When Ca3Mg3Gd2 [R-3m] is calculated with PET-OMat-S (machine-learned potential), the E_form is 0.0 eV atom⁻¹. Experiment gives Ag (P63/mmc) a volume of 18.04 Å³/atom (diffraction). When 4H-Ag [P63/mmc] is calculated with GGA-PBEsol, the average volume per atom is 17 Å^3/atom. When ScZnAlO4 [R3m] (under biaxial strain of -1% in the (0001) plane) is calculated with MACE-MPA-0 (machine-learned potential), the average volume per atom is 11 Å^3/atom. We ran GGA-PBEsol on TiRuO4 [P21/c] (shear strain of +3.38% between the [001] and [010] directions) and found that its mean nearest-neighbour distance is 1.958 Å, its shortest Ti nearest-neighbour distance is 1.952 Å and its longest center-to-vertex distance in the Ti coordination polyhedron is 2.044 Å. We ran GGA-PBEsol on a sheet of ZrSe2 and found that its EA is 5.2 eV. When InGa3Al2N6 [Cm] (-2% uniaxial strain along [100]) is calculated with GGA-PBEsol, the average volume per atom is 12 Å^3/atom. We ran PET-OMAD-S (machine-learned potential) on Ta2MoSi6 [C222] and found that its bulk modulus is 184 GPa. When Ti3HfSi4 [Pmmm] is calculated with GGA-PBE, the average volume per atom is 15 Å^3/atom. We ran GGA-PBE on TiV2TaO8 [Pm] (on the lattice of TiNb2TaO8) and found that its net magnetic moment μ is 0.2 μB/atom. We ran MACE-MPA-0 (machine-learned potential) on Hg2AsCl [P3m1] (lattice parameters set to Cd2AsCl values) and found that its lowest zone-centre optic mode frequency (negative when imaginary) is -29.72 cm^-1. We ran rSCAN on Co3NiSi4 [R3] and found that its density of states N(E) averaged over approximately EF ± 0.2 eV is 0.375 states/eV per atom. When GeHf5N8 [Pm] is calculated with GGA-PBEsol, the average volume per atom is 15 Å^3/atom. We ran GGA-PBEsol on TiNbSi2 [Immm] (-3.6% strain applied along the [010] axis) and found that its longest center-to-vertex distance in the Nb coordination polyhedron is 2.858 Å and its mean strain normal to the load axis is 0.919 %. We ran optB86b-vdW on CoPtAl2 [P4/mmm] and found that its density of states N(E) averaged over approximately EF ± 0.2 eV is 0.360 states/eV per atom, its average vF is 5.743 10⁵ m/s, its near-EF spin polarization is 11.16 % and its largest local magnetic moment (spin contribution) is 0.762 Bohr magnetons. When TiSn3Te8 [P-3m1] is calculated with LDA, the density of states N(E) averaged over approximately EF ± 0.4 eV is 0.631 states/eV per atom. When ordered Pd2Ge0.5Si0.5 [P-6m2] is calculated with GGA-PBE, the E_form is -0.4 eV atom⁻¹. We ran HSE06@PBE on ordered ZrGe0.5Si0.5O4 [R3m] (pressure: 1.5 GPa) and found that its calculated minimum vertical band gap is 6.285 eV. Experiment gives LiAg2Sn (Fm-3m) a volume of 17.90 Å³/atom (293 K, diffraction). When Heusler LiAg2Sn is calculated with GGA-PBE, the average volume per atom is 19 Å^3/atom. We ran LDA on CsAlSiO4 [P63] (remark: doubtful: it includes the strain energy of another functional's geometry) and found that its E_form is -3.1 eV atom⁻¹. When Cd7Sn [P4/mmm] is calculated with PET-OMat-S (machine-learned potential), the E_form is 0.0 eV atom⁻¹. When V4C3N [Pm-3m] is calculated with PET-OMat-S (machine-learned potential), the bulk modulus is 282 GPa. In experiments on WS2 (P63/mmc), the volume is 17.68 Å³/atom (diffraction). We ran LDA on tungstenite (WS2) [P63/mmc] and found that its average volume per atom is 17 Å^3/atom. We ran GGA-PBE on Cu2Ag5In3 [Pm] (at 6 GPa) and found that its length of lattice vector a is 6.584 Å, its b-axis length is 3.003 Å, its c-axis length is 9.222 Å, its density is 9.416 g/cm3, its mean nearest-neighbour distance is 2.713 Å and its shortest Cu nearest-neighbour distance is 2.635 Å. When Ba2RuSnO6 [P4/mmm] is calculated with WC, the net magnetic moment μ is 0.2 μB/atom.